Calculated properties

monoclinic Pt2GeSi2 in P2_1/m was studied in rev-vdW-DF2, where its mean density of states in a window of roughly ±0.2 eV centred on E_F equals 0.315 states/eV per atom.

Within PET-OMat-S (machine-learned potential), monoclinic Mg2ZnCdS4 in Cm is found to have a polycrystalline transverse sound velocity of 2.578 km/s and a θ_D from the mean sound velocity of 302.4 K.

Within DFT (PBEsol), the neutral O interstitial in tetragonal Sc3Pd2Ni in P4/mmm (supercell size: 24 atoms) is found to have a mean density of states in a window of roughly ±0.4 eV centred on E_F of 0.649 states/eV per atom.

An Ag substitutional on Pd in L12 PdCu3 (1 of 8 replaced) was studied in r2SCAN meta-GGA, where its substitutional energy equals 0.65 eV.

Within DFT (PBEsol), a Se substitutional on Br (site 2 of 3) in a sheet of AuAlClBr3 (1 of 18 replaced) is found to have a M_tot per cell of 1 Bohr magnetons and a highest spin magnetic moment among all atomic sites of 0.356 Bohr magnetons.

Within HSE06 hybrid DFT, the (100) surface of CsLiCdTe2 in I-4m2 (6.9 Å film) is found to have a computed band gap of 2.03 eV.

the orthorhombic Ca2PtAu (010) surface in Amm2 (5.8 Å thick layer) was studied in DFT (PBEsol), where its workfunction equals 3.14 eV.

Within r2SCAN meta-GGA, a neutral Ti vacancy defect (6-fold site) in trigonal Ti6AuAs2 in P31m (supercell size: 27 atoms) is found to have an average displacement of first-nearest-neighbor atoms away from the defect site of -0.276 Å and a largest host-atom relaxation distance of 1.075 Å.

Within HSE06 hybrid DFT, the tetragonal Mg3RhAg2 (110) surface in P4/mmm (11.2 Å thick layer) is found to have a computed band gap of 0.00 eV.

The (010) surface of Mg2SiO4 in Fddd (11.6 Å film) was studied in rigid-ion Morse (force field), where its surface formation energy equals 1.03 J/m^2.

In the lab, undoped LiTaO3 (R3c) shows a band gap of 4.8 eV (powder, UV-vis diffuse reflectance). A Cd substitutional on Ta in ferroelectric LiTaO3 in R3c (1 of 8 replaced) was studied in r2SCAN meta-GGA (remark: doubtful), where its computed width of the largest electronic gap close to E_F equals 3.453 eV.

Within DFT (PBEsol), a Sn substitutional on Ga (next to 2 Al and 3 Ga) in tetragonal LaGa6Al in P4/mmm (1 of 24 replaced) is found to have a mean density of states in a window of roughly ±0.4 eV centred on E_F of 0.353 states/eV per atom.

A Ga substitutional on Sn in orthorhombic Ba5In2Sn in Fmmm (1 of 4 replaced) was studied in r2SCAN meta-GGA, where its cell length a equals 12.64 Å, its cell parameter along the b axis equals 12.79 Å, its unit-cell edge length c equals 17.53 Å, its average of the 8 shortest interatomic distances from the doping site equals 3.696 Å and its change in average atomic volume equals -0.396 %.

A Zn substitutional on Ca in cubic pyrochlore Ca2Ta2O7 (1 of 8 replaced) was studied in DD-RSH-CAM, where its computed width of the largest electronic gap close to E_F equals 5.138 eV and its computed E_LUMO − E_HOMO equals 5.138 eV.

the orthorhombic La2SnO5 (010) surface in Pbam (9.7 Å thick layer) was studied in HSE06 hybrid DFT, where its surface formation energy equals 1.26 J/m^2.

Experimentally, GaAs (F-43m) has a volume of 22.59 Å³/atom (diffraction). WZ GaAs was studied in r2SCAN meta-GGA, where its volume per atom equals 22.8 Å³ per atom.

the orthorhombic La5PAs4 (010) surface in Immm (12.2 Å thick layer) was studied in HISS (remark: doubtful: this k-mesh is coarse for a metal), where its E_vac − E_CBM equals 3.75 eV.

Ba2CaAg2S4 in C2/m was studied in HSE06 hybrid DFT, where its computed minimum direct energy gap equals 2.462 eV.

In experiments on Cd4Al6O12S (I-43m), a = 8.82 Å (powder). Within r2SCAN meta-GGA, aluminate sodalite Cd4Al6O12S is found to have a cell length a of 8.843 Å.

In the lab, H4MnO2Cl2 (C2/m) shows a = 7.406, b = 8.803, c = 3.688 Å (298 K, X-ray powder diffraction, on the paper's own axes) and a density of 2.272 g/cm³ (pycnometry). monoclinic H4MnO2Cl2 in C2/m was studied in r2SCAN+D3(BJ) (remark: not the ground state), where its cell length a equals 7.210 Å, its cell parameter along the b axis equals 8.580 Å, its unit-cell edge length c equals 3.655 Å, its ρ_calc equals 2.398 g/cm3, its average nearest-neighbour interatomic distance equals 1.372 Å and its lattice parameter β (conventional cell) equals 97.63 °.

A neutral Se vacancy in BaAl2Se2Te2 in Cccm (28-atom cell, from the pure elements) was studied in r2SCAN meta-GGA, where its energy of formation equals 3.53 eV.

orthorhombic YNi3Zn2 in Cmmm was studied in r2SCAN meta-GGA, where its cell length a equals 5.043 Å, its cell parameter along the b axis equals 8.480 Å and its unit-cell edge length c equals 4.022 Å.

the tetragonal Hf4CN (100) surface in I4_1md (3.8 Å thick layer) was studied in r2SCAN meta-GGA, where its surface formation energy equals 2.42 J/m^2.

Within r2SCAN meta-GGA, the (10-10) surface of EuHgPb in P63mc (12.9 Å film) is found to have a highest spin magnetic moment among all atomic sites of 6.584 Bohr magnetons.

A Li substitutional on Zn (site 2 of 2) in monoclinic HgZnTe2 in P2 (1 of 6 replaced) was studied in DFT (PBEsol), where its computed width of the largest electronic gap close to E_F equals 0.344 eV and its computed E_LUMO − E_HOMO equals 0.000 eV.

Within r2SCAN+D3(BJ), a Cd substitutional on Sc in monoclinic ScCu2InO4 in C2/m (1 of 4 replaced) is found to have a M_tot per cell of 1 Bohr magnetons and a highest spin magnetic moment among all atomic sites of 0.163 Bohr magnetons.

Within r2SCAN+rVV10, the rhombohedral Mg2Cd3Se3Te2 (11-20) surface in R3m (8.8 Å thick layer) is found to have an ionization potential (IP) of 5.88 eV.

Within HSE06 hybrid DFT, a neutral Zn-on-Cd antisite (site 1 of 3) in trigonal MgCd3Zn2Se6 in P3m1 (vs. pure elements, 48 atoms/cell) is found to have an energy of formation of -0.20 eV.

Within DFT (PBEsol), Hf2VSi2Ge in Cmmm is found to have an incompressibility of 139 GPa.

A neutral Zr vacancy defect (site 1 of 2) in monoclinic Zr3TiTe8 in C2/m (supercell size: 24 atoms) was studied in HSE06+D3(BJ), where its mean density of states in a window of roughly ±0.4 eV centred on E_F equals 0.359 states/eV per atom.

TaWCo3 in Cc was studied in HSE06 hybrid DFT (remark: doubtful: it includes the strain energy of another functional's geometry), where its enthalpy of formation equals 0.40 eV per atom.

Within r2SCAN meta-GGA, tetragonal Ni3AgAl4 in P4/mmm is found to have a cell length a of 2.874 Å, a unit-cell edge length c of 12.42 Å, a ρ_calc of 6.340 g/cm3, an average nearest-neighbour interatomic distance of 2.515 Å and a shortest interatomic distance d_min of 2.464 Å.